formula & space group & case & method & result & measured \\
\hline
cubic Cl$_{6}$K$_{2}$Sn & - & - & GGA-PBEsol & a-axis length 9.920 Å; calculated density 2.787 g/cm^3; mean nearest-neighbour distance 2.675 Å; shortest Sn–neighbor distance in the first coordination shell 2.438 Å; distance from Sn to its farthest first-shell neighbor 2.438 Å & a = 9.988 Å, density = 2.71 g/cm³ (cubic) \\
Co$_{3}$PdTe$_{8}$ & C2/m, No. 12 & - & r²SCAN & a-axis length 11.14 Å; cell parameter along the b axis 7.682 Å; lattice parameter c 8.640 Å; calculated density 7.590 g/cm^3; mean nearest-neighbour distance 2.557 Å; angle between the a and c axes of the conventional cell 129.5 deg & - \\
CoGe$_{3}$Pd$_{2}$Ti$_{3}$ & Amm2, No. 38 & - & r²SCAN & a-axis length 3.729 Å; cell parameter along the b axis 11.36 Å; lattice parameter c 6.321 Å; calculated density 7.854 g/cm^3; mean nearest-neighbour distance 2.476 Å; shortest Ti–neighbor distance in the first coordination shell 2.630 Å & - \\
Al$_{2}$FeNi & P4/mmm, No. 123 & - & r²SCAN & a-axis length 2.874 Å; lattice parameter c 5.605 Å; calculated density 6.043 g/cm^3; mean nearest-neighbour distance 2.452 Å & - \\
HfMoO$_{5}$ & Amm2, No. 38 & under an applied pressure of 2 GPa & r²SCAN & a-axis length 3.814 Å; cell parameter along the b axis 3.827 Å; lattice parameter c 13.28 Å; calculated density 6.074 g/cm^3; mean nearest-neighbour distance 1.894 Å; average nearest-neighbor distance at the 6-coordinate Hf site 2.078 Å & - \\
PtNb2S6 & C2/m & -2.4% biaxial strain in the (001) plane & r2SCAN+D3(BJ) & a-axis length 11.55 Å; cell parameter along the b axis 3.193 Å; lattice parameter c 9.901 Å; calculated density 5.743 g/cm^3; mean nearest-neighbour distance 2.390 Å; shortest Nb–neighbor distance in the first coordination shell 2.460 Å & - \\
GaMnNi$_{6}$ & P$\bar{6}$m2, No. 187 & - & r²SCAN & a-axis length 5.029 Å; lattice parameter c 4.081 Å; calculated density 8.858 g/cm^3; mean nearest-neighbour distance 2.482 Å & - \\
CaPt$_{3}$Sc$_{2}$ & P4/mmm, No. 123 & uniaxial strain ε = -1.5% along [001] & r²SCAN & a-axis length 3.338 Å; lattice parameter c 10.14 Å; calculated density 10.51 g/cm^3; mean nearest-neighbour distance 2.833 Å; shortest Pt–neighbor distance in the first coordination shell 2.757 Å; distance from Pt to its farthest first-shell neighbor 3.338 Å & - \\
L21 AlCo$_{2}$Fe & - & - & GGA-PBEsol & a-axis length 5.642 Å; calculated density 7.422 g/cm^3; mean nearest-neighbour distance 2.443 Å & a = 5.73 Å (polycrystal, X-ray diffraction) \\
ordered Cd$_{0.75}$Hg$_{0.25}$S$_{0.5}$Se$_{0.5}$ & R3m, No. 160 & +1.6% biaxial strain parallel to (11$\bar{2}$0) & HSE & a-axis length 4.295 Å; lattice parameter c 42.46 Å; calculated density 5.668 g/cm^3; mean nearest-neighbour distance 2.606 Å; shortest Cd–neighbor distance in the first coordination shell 2.572 Å; distance from Cd to its farthest first-shell neighbor 2.687 Å & - \\
ordered Sn$_{0.25}$Ge$_{0.125}$Si$_{0.625}$ & Amm2, No. 38 & - & r²SCAN & a-axis length 4.061 Å; cell parameter along the b axis 8.117 Å; lattice parameter c 11.55 Å; calculated density 3.928 g/cm^3; mean nearest-neighbour distance 2.448 Å & - \\
Cr$_{2}$CuS$_{4}$ & I4$_{1}$/amd, No. 141 & +1% biaxial strain parallel to (001) & GGA-PBEsol & a-axis length 6.847 Å; lattice parameter c 9.779 Å; calculated density 4.286 g/cm^3; mean nearest-neighbour distance 2.266 Å; shortest S–neighbor distance in the first coordination shell 2.233 Å; distance from S to its farthest first-shell neighbor 2.361 Å & - \\
Mo$_{6}$NbTa$_{5}$ & Immm, No. 71 & - & r²SCAN & a-axis length 4.547 Å; cell parameter along the b axis 6.429 Å; lattice parameter c 13.66 Å; calculated density 13.09 g/cm^3; mean nearest-neighbour distance 2.782 Å; shortest Mo–neighbor distance in the first coordination shell 2.781 Å & - \\
C22H14N2 & P21/c & - & r2SCAN+D3(BJ) & a-axis length 9.442 Å; cell parameter along the b axis 5.192 Å; lattice parameter c 15.14 Å; calculated density 1.478 g/cm^3; mean nearest-neighbour distance 1.157 Å; angle between the a and c axes of the conventional cell 112.0 deg & - \\
La$_{3}$MgO & Pm$\bar{3}$m, No. 221 & - & r²SCAN & a-axis length 5.123 Å; calculated density 5.645 g/cm^3; mean nearest-neighbour distance 2.774 Å; shortest Mg–neighbor distance in the first coordination shell 3.622 Å; distance from Mg to its farthest first-shell neighbor 3.622 Å & - \\
ZnAl2SnO6 & R3 & R3 order with 100% unlike pairs & HSE & a-axis length 5.021 Å; lattice parameter c 13.38 Å; calculated density 5.698 g/cm^3; mean nearest-neighbour distance 1.904 Å & - \\